| Compound | Space group | Case | Theory | Remark | Result | experiment |
|---|---|---|---|---|---|---|
| spinel HgCr<sub>2</sub>S<sub>4</sub> | - | - | r2SCAN+D3 | D3 may have made this false; with HSE06's ε∞ | highest phonon at Γ with LO-TO splitting 392 cm⁻¹ | - |
| tetragonal TbB<sub>4</sub> | P4/mbm | - | vdW-DF3-opt2 | - | isotropic shear modulus 149 GPa; isotropic Young's modulus 354 GPa; isotropic Poisson's ratio 0.183; elastic constant C11 455 GPa; elastic constant C12 82.4 GPa; elastic constant C13 40.0 GPa | - |
| Mn3Si | Fm-3m | - | MS2 | - | formation energy -0.34 eV per atom | formation enthalpy = -114 kJ/mol (298 K) |
| trigonal Pd<sub>3</sub>P<sub>2</sub>S<sub>8</sub> | P-3m1 | - | revTPSS | - | lattice constant a 6.958 Å; lattice constant c 7.391 Å | a = 6.836, c = 7.239 Å (trigonal, single crystal) |
| trigonal Rb<sub>3</sub>Sb<sub>2</sub>Br<sub>9</sub> | P-3m1 | r2SCAN+rVV10 optimized structure | B3LYP | - | computed band gap 2.80 eV | optical gap = 2.48 eV (at an unstated temperature) |
| rock-salt MnO | Fm-3m | - | revPBE+D3 | D3 may have made this false | highest phonon at Γ with LO-TO splitting 431 cm⁻¹; LO phonon at Γ 431 cm⁻¹ | zone-centre LO phonon = 570 cm⁻¹ (reflectance) |
| monoclinic PbCrO<sub>4</sub> | P2<sub>1</sub>/c | - | r2SCANh | - | lattice constant a 6.796 Å; lattice constant b 7.424 Å; lattice constant c 8.741 Å; cell angle β 127.18 degrees | b = 7.438 Å (single crystal, single-crystal X-ray diffraction, on the paper's own axes) |
| orthorhombic Rh<sub>2</sub>S<sub>3</sub> | Pbcn | - | r2SCAN+D3 | - | computed least direct gap 0.48 eV | band gap = 0.8 eV (orthorhombic, thermal gap) |
| CsCeCdSe3 | Cmcm | - | vdW-DF-cx | - | formation energy -1.32 eV per atom | - |
| SrB4O7 | Pmn21 | - | PBE+D3 | - | formation energy -2.67 eV per atom | formation enthalpy = -3332.6 kJ/mol, or -2.8783 eV/atom (orthorhombic, 298 K) |
| cubic Ba | Im-3m | - | HSE06 | - | volume 67.0 Å³ per atom | volume = 62.50 Å³/atom (5 K, diffraction) |
| monoclinic K<sub>2</sub>CuIn<sub>3</sub>Se<sub>6</sub> | C2/c | r2SCAN+rVV10 optimized structure | HLE17 | - | computed least direct gap 1.37 eV | - |
| Eu3In2P4 | Pnnm | - | PBEsol | - | net magnetic moment 2.32 μB per atom | - |
| zinc blende CdTe | F-43m | - | HSE06 | - | computed band gap 1.48 eV | band gap = 1.4 eV (p-type electrode) |
| L12 ErPt<sub>3</sub> | - | - | HSE06+D3 | - | lattice constant a 3.996 Å | a = 4.05 Å (ordered Cu3Au type) |
| orthorhombic SmAlO<sub>3</sub> | - | - | vdW-DF-cx | 4f levels left out | computed band gap 4.72 eV | - |
| nichromite (NiCr<sub>2</sub>O<sub>4</sub>) | - | - | HSEsol | - | volume 9.9 Å³ per atom | volume = 10.24 Å³/atom (302 K, diffraction) |
| C15 ZrFe<sub>2</sub> | - | - | rVV10 | - | elastic constant C33 225 GPa; elastic constant C44 81.7 GPa; elastic constant C66 81.7 GPa | - |
| cubic Cu<sub>3</sub>CdTi<sub>4</sub>O<sub>12</sub> | Im-3 | - | B3LYP | - | lattice constant a 7.437 Å | a = 7.384 Å (ceramic) |
| cubic perovskite SrGeO<sub>3</sub> | - | - | PBE0 | - | lattice constant a 3.796 Å | - |
| hexagonal Lu<sub>5</sub>Si<sub>3</sub> | P6<sub>3</sub>/mcm | - | AM05 | - | lattice constant a 8.139 Å; lattice constant c 6.053 Å | a = 8.21, c = 6.14 Å (Mn5Si3 type) |
| wurtzite-stannite Cu<sub>2</sub>MgSiS<sub>4</sub> | - | - | r2SCAN+D4 | - | lattice constant a 7.513 Å; lattice constant b 6.378 Å; lattice constant c 6.148 Å | a = 7.563, b = 6.448, c = 6.179 Å (single crystal, single-crystal X-ray diffraction, on the paper's own axes) |
| orthorhombic CeNiC<sub>2</sub> | Amm2 | - | revPBE+D3 | - | lattice constant a 3.749 Å; lattice constant b 4.509 Å; lattice constant c 5.959 Å | a = 3.874, b = 4.546, c = 6.159 Å (orthorhombic Amm2, 293 K, single crystal XRD, on the paper's own axes) |
| marcasite-type RuP<sub>2</sub> | Pnnm | - | r2SCAN0 | - | computed least direct gap 2.65 eV | - |